β-GaSe [P63/mmc]; r²SCAN+D4; mean atomic volume: 24.6 A^3/atom; vs measured: volume 24.13 Å³/atom (diffraction)
Mg3Ag12Hg3Ga2 [R32]; PBEsol; mean atomic volume: 17.7 A^3/atom
NaH [Fm-3m]; rev-vdW-DF2; mean atomic volume: 13.9 A^3/atom; vs measured: volume 14.53 Å³/atom (diffraction)
Na2CdSn [P63/mmc]; r²SCAN+rVV10; mean atomic volume: 26.7 A^3/atom; vs measured: volume 27.25 Å³/atom (diffraction)
ordered PdHg0.5Zn0.5 [I4/mmm]; PBE; mean atomic volume: 16.3 A^3/atom
PbLa2S4 [I-42d]; HSE06; mean atomic volume: 24.2 A^3/atom
CsGaI3 [P-3m1]; r²SCAN+rVV10; mean atomic volume: 43.5 A^3/atom
KCO [I4/mmm]; r2SCAN; mean atomic volume: 16.2 A^3/atom
ScI3 [R-3], no spin; r2SCAN; mean atomic volume: 40.6 A^3/atom
KSr2Nb3O10 [Cmcm]; r2SCAN; mean atomic volume: 14.5 A^3/atom
Sr2AcN2Cl [P-3m1]; r2SCAN; mean atomic volume: 22.5 A^3/atom
ScPd2Be3 [P6/mmm]; r2SCAN; mean atomic volume: 13.2 A^3/atom
NaTlCl2 [Fd-3m]; r²SCAN+rVV10; mean atomic volume: 26.7 A^3/atom
LiAg2GaF6 [Fm-3m]; r2SCAN; mean atomic volume: 11.6 A^3/atom
Zn2PCl [I-42d]; r2SCAN; mean atomic volume: 21.9 A^3/atom
Sc2RuAg3 [P4/mmm]; r2SCAN; mean atomic volume: 17.8 A^3/atom
Ga2GeSe2 [P3m1]; r²SCAN+rVV10; mean atomic volume: 24.3 A^3/atom
KBeAs [P6_3/mmc]; PBE; mean atomic volume: 23.1 A^3/atom
Nb4C3 [Pm-3m]; r²SCAN+rVV10; mean atomic volume: 12.5 A^3/atom
IrCuGaAl [Cmme]; r2SCAN; mean atomic volume: 13.4 A^3/atom
TiSnO4 [Cmmm]; HSE06; mean atomic volume: 11.2 A^3/atom
Na2GeO3 [Cmc2_1]; r²SCAN+rVV10; mean atomic volume: 13.6 A^3/atom; vs measured: volume 13.78 Å³/atom (diffraction)
BiCdO2Cl [P2_1/m]; r²SCAN+D4; mean atomic volume: 18.7 A^3/atom; vs measured: volume 18.65 Å³/atom (293 K, diffraction)
Au3InSb2 [P-62m]; r²SCAN+rVV10; mean atomic volume: 22.8 A^3/atom